When HfPtS4 in P2/m ((100)-plane biaxial strain: -2.4%) is calculated with DFT (PBE), the directionally averaged hole effective mass (harmonic mean) is 0.603 m_e.

We ran PBE0@PBE on LaTaN2O in Fmmm and found that its calculated E_g^dir is 2.470 eV. Measurements on LaTaN2O (alloy, Imma) find a band gap of 2.0 eV (optical measurement).